Calculated properties

When B2 RuAl (+2.4% biaxial strain in the (001) plane) is calculated with MACE-MPA-0 (machine-learned potential), the cell volume per atom is 14.1 Å^3/atom. Experiment gives unstrained RuAl (Pm-3m) a volume of 13.39 Å³/atom (diffraction). When L10 FePt (P4/mmm) (+0.5% biaxial strain in the (001) plane) is calculated with MEAM (force field), the strain-induced change in total energy is 0.407 meV/atom and the average of the two in-plane principal stresses (tension taken as positive) is 0.960 GPa.